{"compound": "LuAu2In", "space_group": "Fm-3m, no. 225", "system": "(110) surface plane, 7.4 Å thick", "method": "PBE", "density of electronic states g(E) within roughly 0.2 eV on either side of the Fermi level [states/eV per atom]": 0.536}
{"compound": "CuGaSiO4", "space_group": "Cc, no. 9", "system": "Pb replacing Cu, site fraction 1/6", "method": "PBE", "computed maximum gap around the Fermi energy [eV]": 0.769, "computed occupied-unoccupied gap [eV]": 0.000}
{"compound": "ZrO2", "space_group": "Pca21", "system": "(100) surface, 5.3 Å film", "experiment": "bulk ZrO2 (P21/c): band gap 5.5 eV", "method": "r²SCAN+rVV10", "remark": "doubtful: the cells may differ in a second way, such as a distortion that only some of them made, so their differences needn't come from the stated change", "computed bandgap energy [eV]": 4.20}
{"compound": "Ca2Ge", "space_group": "I4/mmm", "system": "under +1.5% of biaxial strain in the (001) plane", "method": "PBE", "cell length a [Å]": 5.174, "length of lattice vector c [Å]": 7.184}
{"compound": "chromium sesquisulfide", "space_group": "R-3, no. 148", "system": "neutral Cr vacancy (site 2 of 3), 30 atoms/cell", "method": "SCAN", "remark": "doubtful: the moment doesn't fit the electron count, so bands are partly filled on this k-mesh", "net spin magnetization integrated over the cell [Bohr magnetons]": 1.125, "maximum atom-resolved spin moment [Bohr magnetons]": 2.753}
{"compound": "Ge3SiC", "space_group": "R3m, no. 160", "system": "Al replacing Si (site 1 of 2), site fraction 1/8", "method": "PBEsol", "cell length a [Å]": 3.666, "length of lattice vector c [Å]": 46.20, "average distance from the impurity site to the 4 nearest atoms [Å]": 2.395, "ΔV_atom/V_atom [%]": 0.076}
{"compound": "Mg5CdO6", "space_group": "C2/m", "system": "(100) surface, 4.6 Å film", "method": "PBE", "WF [eV]": 3.84}
{"compound": "β-tin Si", "space_group": "I41/amd", "system": "As substituting for Si, 1 in 32", "method": "revPBE", "density of electronic states g(E) within roughly 0.4 eV on either side of the Fermi level [states/eV per atom]": 0.381}
{"compound": "CoAl3", "space_group": "P4/mmm, no. 123", "system": "neutral Co vacancy, 32 atoms/cell", "method": "LDA", "density of electronic states g(E) within roughly 0.4 eV on either side of the Fermi level [states/eV per atom]": 0.498}
{"compound": "Ni3Au2", "space_group": "R-3m", "system": "(10-11) surface, 7.0 Å film", "method": "PBEsol", "computed bandgap energy [eV]": 0.00}
{"compound": "FeCoNi2", "space_group": "Pmmm", "method": "PBEsol", "density of electronic states g(E) within roughly 0.2 eV on either side of the Fermi level [states/eV per atom]": 0.861, "average vF [10⁵ m/s]": 2.903, "degree of spin polarisation around EF [%]": -64.17, "maximum atom-resolved spin moment [Bohr magnetons]": 2.614}
{"compound": "tetragonal tin monoxide", "experiment": "formation enthalpy -285.8 kJ/mol, or -1.481 eV/atom (298 K)", "method": "SevenNet-l3i5 (machine-learned potential)", "remark": "doubtful: it includes the strain energy of another functional's geometry", "enthalpy of formation [eV/atom]": -1.28}
{"compound": "Mo3WSi8", "space_group": "Immm, no. 71", "method": "r²SCAN+rVV10", "density of electronic states g(E) within roughly 0.4 eV on either side of the Fermi level [states/eV per atom]": 0.090}
{"compound": "C49 titanium disilicide", "space_group": "Cmcm, no. 63", "system": "Sb replacing Si (12-fold site), doped with 5% antimony", "method": "LAK", "density of electronic states g(E) within roughly 0.4 eV on either side of the Fermi level [states/eV per atom]": 0.313}
{"compound": "GeSi3", "space_group": "R3", "system": "neutral Ge vacancy (site 2 of 3), 24-atom cell", "method": "PBEsol", "mean radial shift ⟨Δr⟩ of the defect's first neighbours (negative if inward) [Å]": -0.243, "displacement d_max of the most displaced host atom [Å]": 0.483}
{"compound": "hafnium carbide", "space_group": "P63mc, no. 186", "system": "N replacing C (4-fold site), site fraction 1/16", "method": "r2SCAN", "maximum atom-resolved spin moment [Bohr magnetons]": 0.057}
{"compound": "PtCuAl4", "space_group": "P4/mmm, no. 123", "system": "(101) surface plane, 6.7 Å thick", "method": "LDA", "remark": "doubtful: it includes the strain energy of another functional's geometry", "surface energy γ [J m⁻²]": 1.34}
{"compound": "CuAl3", "space_group": "P-3m1, no. 164", "system": "(10-10) surface plane, 9.6 Å thick", "method": "PBE+D3(BJ)", "density of electronic states g(E) within roughly 0.2 eV on either side of the Fermi level [states/eV per atom]": 0.315}
{"compound": "half-Heusler ZrCoSb", "space_group": "F-43m", "system": "neutral H interstitial, 24-atom cell, from the pure elements", "method": "SevenNet-0 (machine-learned potential)", "energy of formation [eV]": 0.38}
{"compound": "In3Al2GaP3As3", "space_group": "Cm", "system": "(010) surface, 18.4 Å film", "method": "PBE0@PBE", "computed bandgap energy [eV]": 2.35}
{"compound": "BaCO3", "space_group": "C2/m", "system": "(100) surface, 6.7 Å film", "method": "PBEsol", "surface energy γ [J m⁻²]": 0.34}
{"compound": "LaYAl2O6", "space_group": "R32, no. 155", "system": "neutral antisite Y on the La sublattice, 40 atoms/cell", "method": "PBE0@PBE", "computed maximum gap around the Fermi energy [eV]": 7.566, "computed occupied-unoccupied gap [eV]": 7.566}
{"compound": "GaAlN2", "space_group": "P3m1, no. 156", "system": "(11-20) surface plane, 4.8 Å thick", "method": "LDA", "remark": "doubtful: it includes the strain energy of another functional's geometry", "surface energy γ [J m⁻²]": 2.48}
{"compound": "InGa2N2Sb", "space_group": "Cm, no. 8", "system": "neutral Sb vacancy, 30-atom supercell, elemental reference states", "method": "r2SCAN", "remark": "doubtful: it includes the strain energy of another functional's geometry", "energy of formation [eV]": -0.25}